Calculated properties

Q: What does r²SCAN give for TaW (Fd-3m)?
A: The shear modulus of elasticity is 75 GPa and the tensile modulus is 206 GPa.

Q: What does r²SCAN give for PdTiAs (P-62m)?
A: The shear modulus of elasticity is 63 GPa and the tensile modulus is 167 GPa.

Q: What does r²SCAN give for niobium(IV) carbide (NbC) (P-6m2)?
A: The shear modulus of elasticity is 130 GPa and the tensile modulus is 336 GPa.
Experimentally, NbC (Fm-3m) has a shear modulus of 198 GPa (room-temperature experiment of Brown et al. 1966) and a Young's modulus of 580 GPa.

Task: estimate the PBE result for AcB$_6$ (Pm-3m) (spin polarization neglected).
Answer: shear modulus of elasticity 146 GPa and tensile modulus 342 GPa

Q: What does r²SCAN give for IrOs$_8$Re (R3m)?
A: The shear modulus of elasticity is 260 GPa and the tensile modulus is 648 GPa.

Q: What does PBE give for hexagonal SmIr2B (P6222)?
A: The shear modulus of elasticity is 38 GPa and the tensile modulus is 107 GPa.

Task: estimate the r²SCAN result for UB (C2/m).
Answer: shear modulus of elasticity 165.8 GPa

Q: What does PBE give for Sc2HfO4S (P63/mmc)?
A: The shear modulus of elasticity is 76 GPa and the tensile modulus is 197 GPa.

Q: What does r²SCAN give for ScNi3B2 (P6/mmm)?
A: The shear modulus of elasticity is 115 GPa and the tensile modulus is 294 GPa.

Q: What does PBE give for Al$_3$O$_3$N (R-3m)?
A: The shear modulus of elasticity is 134 GPa and the tensile modulus is 332 GPa.
As measured, Al3O3N (spinel, Fd-3m) has a Young's modulus of 330 GPa (298 K).

Task: estimate the PBE result for Ni6Ga2B (Fm-3m).
Answer: shear modulus of elasticity 51 GPa and tensile modulus 139 GPa

Q: What does r²SCAN give for NbPdP8 (P-1)?
A: The shear modulus of elasticity is 34 GPa and the tensile modulus is 86 GPa.

Task: estimate the PBE result for orthorhombic lithium aluminum selenide (Pna2_1).
Answer: shear modulus of elasticity 18 GPa and tensile modulus 46 GPa

Task: estimate the PBE result for L21 GaZrCo$_2$.
Answer: shear modulus of elasticity 70.4 GPa and tensile modulus 185 GPa

Task: estimate the PBE result for In$_3$MgEu (I-4m2).
Answer: shear modulus of elasticity 22 GPa and tensile modulus 54 GPa

Q: What does r²SCAN give for La3Sb2As (P-3m1)?
A: The shear modulus of elasticity is 36 GPa and the tensile modulus is 89 GPa.

Task: estimate the r²SCAN result for PdRhMgSb (F-43m) (spin polarization neglected).
Answer: shear modulus of elasticity 32 GPa and tensile modulus 88 GPa

Task: estimate the r2SCAN+rVV10 result for potassium magnesium carbonate (K$_2$Mg(CO$_3$)$_2$) (R-3m).
Answer: shear modulus of elasticity 27 GPa and tensile modulus 71 GPa

Q: What does r²SCAN give for cubic Laves phase Ni$_2$Hf?
A: The shear modulus of elasticity is 95 GPa and the tensile modulus is 245 GPa.

Task: estimate the r2SCAN+rVV10 result for PbHgSr$_2$ (Fm-3m).
Answer: shear modulus of elasticity 26 GPa and tensile modulus 62 GPa

Task: estimate the r²SCAN result for CaCuGe (P63/mmc) (no spin).
Answer: shear modulus of elasticity 28 GPa and tensile modulus 72 GPa

Task: estimate the r²SCAN result for Sc(OH)F2 (Pmc21).
Answer: shear modulus of elasticity 41 GPa and tensile modulus 106 GPa

Task: estimate the r2SCAN+rVV10 result for PbTlKO$_2$ (C2/m).
Answer: shear modulus of elasticity 17.2 GPa and tensile modulus 44.1 GPa

Task: estimate the r2SCAN+rVV10 result for delafossite silver gallium oxide (R-3m).
Answer: shear modulus of elasticity 47 GPa and tensile modulus 130 GPa

Q: What does r²SCAN give for LiZnPS4 (I41)?
A: The shear modulus of elasticity is 10 GPa and the tensile modulus is 26 GPa.

Task: estimate the r²SCAN result for EuCe$_2$BaO$_6$ (Pmc2$_1$).
Answer: shear modulus of elasticity 51 GPa and tensile modulus 135 GPa

Q: What does r²SCAN give for beta-NaFeO2-type lithium indium sulfide?
A: The shear modulus of elasticity is 17.7 GPa and the tensile modulus is 46 GPa.

Task: estimate the r2SCAN+rVV10 result for thallous chloride (TlCl) (Cmcm).
Answer: shear modulus of elasticity 8 GPa and tensile modulus 22 GPa
In the lab, TlCl (CsCl type, Pm-3m) shows a shear modulus of 9.24 GPa (300 K, Hill average from single-crystal constants, ultrasonic pulse). In the lab, TlCl (Pm-3m) shows a Young's modulus of 25 GPa.

Q: What does PBE give for V$_5$B$_4$S$_4$ (C2/m)?
A: The shear modulus of elasticity is 130 GPa and the tensile modulus is 301 GPa.

Task: estimate the r²SCAN result for Rb2MoRu3As4 (C222).
Answer: shear modulus of elasticity 15 GPa and tensile modulus 39 GPa

Q: What does r²SCAN give for VPbNaO$_4$ (P-1) (spin polarization neglected)?
A: The shear modulus of elasticity is 12 GPa and the tensile modulus is 31 GPa.

Q: What does r²SCAN give for V$_2$Ta$_4$N$_3$ (C2/m)?
A: The shear modulus of elasticity is 154.1 GPa and the tensile modulus is 389 GPa.